Within LDA, Al5Cu6 (C2/c) (+1% equibiaxial strain in (001)) is found to have a N(E) within ~0.4 eV of E_F of 0.335 states/eV per atom. Mn2Fe3Pd7 (Fmmm) was studied in LDA (remark: not the ground state), where its N(E) within ~0.4 eV of E_F equals 0.925 states/eV per atom, its near-E_F spin polarization equals -37.10 % and its maximum atom-resolved spin moment equals 3.499 μB. Within PBE, Ni3Ca2SrO6 (Cmmm) is found to have a N(E) within ~0.4 eV of E_F of 0.606 states/eV per atom, a near-E_F spin polarization of -33.46 % and a maximum atom-resolved spin moment of 0.339 μB. Within PBEsol, Ni3GeSi2 (P21/m) (+2% biaxial strain in (001), no Poisson relaxation) is found to have a N(E) within ~0.4 eV of E_F of 0.320 states/eV per atom, an E_strain of 10.94 meV per atom and a mean in-plane stress σ_∥ (positive = tensile) of 7.055 GPa. rhombohedral Sb (R-3m) (started as R-3m) was studied in PBE+D3(BJ) (remark: doubtful), where its N(E) within ~0.4 eV of E_F equals 0.205 states/eV per atom and its energy difference ΔE with respect to the Pm-3m phase equals -10.24 meV per atom. Within PBE, WZr3Ge3Si5 (P2) (under +4.5% shear between [010] and [100]) is found to have a N(E) within ~0.4 eV of E_F of 0.290 states/eV per atom, an E_strain of 9.841 meV per atom and a τ of 4.312 GPa. Within PBEsol, ordered Mg0.5Zn0.5 (P63/mmc) (+1% equibiaxial strain in (0001)) is found to have a N(E) within ~0.4 eV of E_F of 0.316 states/eV per atom and a mean in-plane stress σ_∥ (positive = tensile) of 1.021 GPa. Within PBEsol, LaIr3 (R-3m) (at 12 GPa) is found to have a N(E) within ~0.4 eV of E_F of 0.852 states/eV per atom. Within LDA, Al7Rh3TaW (P312) (remark: doubtful) is found to have a N(E) within ~0.4 eV of E_F of 0.660 states/eV per atom. Within r²SCAN, Ir2PdGeSi2 (P4mm) (at 4 gigapascals) is found to have a N(E) within ~0.4 eV of E_F of 0.445 states/eV per atom. Within PBE, PdNi3 (R-3m) (no spin) (remark: doubtful) is found to have a N(E) within ~0.4 eV of E_F of 2.096 states/eV per atom. ordered Mo0.5W0.5N (P-6m2) (P-6m2 ordered phase, 8% dissimilar pairs) was studied in WC, where its N(E) within ~0.4 eV of E_F equals 0.562 states/eV per atom. Within PBE+D3(BJ), Al3B5As8 (Pm) is found to have a N(E) within ~0.4 eV of E_F of 0.235 states/eV per atom. Ru2NbZrSi2 (Pm) (+2% equibiaxial strain in (010)) was studied in PBEsol, where its N(E) within ~0.4 eV of E_F equals 0.718 states/eV per atom and its mean in-plane stress σ_∥ (positive = tensile) equals 4.786 GPa. Within PBEsol, CuAl2O4 (Fd-3m) (remark: doubtful) is found to have a N(E) within ~0.4 eV of E_F of 0.448 states/eV per atom, a near-E_F spin polarization of -75.95 % and a maximum atom-resolved spin moment of 0.635 μB. Hf3Mo3C2N4 (P-3m1) (at 10 GPa) was studied in r²SCAN, where its N(E) within ~0.4 eV of E_F equals 0.404 states/eV per atom. Within r²SCAN, GaCo3NbTa (P-6m2) (uniaxial strain ∥ [0001]: -0.8%) is found to have a N(E) within ~0.4 eV of E_F of 1.173 states/eV per atom. Pd2PSb2I (P21) (on the lattice of Pd2PSb2Br) was studied in vdW-DF, where its N(E) within ~0.4 eV of E_F equals 0.412 states/eV per atom. SnCuAg2 (P3m1) (at 6 gigapascals) was studied in PBEsol (remark: doubtful), where its N(E) within ~0.4 eV of E_F equals 0.330 states/eV per atom. Within r²SCAN, WVO5 (Pmn21) is found to have a N(E) within ~0.4 eV of E_F of 0.094 states/eV per atom, a near-E_F spin polarization of 60.26 % and a maximum atom-resolved spin moment of 0.908 μB. PbSiGe2 (F-43m) was studied in r²SCAN, where its N(E) within ~0.4 eV of E_F equals 0.139 states/eV per atom. Cu3S2Se (P-6m2) (+2.4% uniaxial strain along [0001]) was studied in rev-vdW-DF2, where its N(E) within ~0.4 eV of E_F equals 0.304 states/eV per atom. Within SCAN, RuCa2O4 (Cmce) (remark: doubtful: the run may have ended in a false, metastable or unconverged electronic or spin state) is found to have a N(E) within ~0.4 eV of E_F of 0.555 states/eV per atom and a maximum atom-resolved spin moment of 0.000 μB. When RuCa2O4 (S-Pbca (insulating)) is measured, the ordered moment is 1.3 μB (for Ru, neutron powder diffraction). Mn3VO8 (Pmmm) (+1% equibiaxial strain in (010)) was studied in LDA, where its N(E) within ~0.4 eV of E_F equals 0.355 states/eV per atom, its near-E_F spin polarization equals 6.71 % and its maximum atom-resolved spin moment equals 2.520 μB.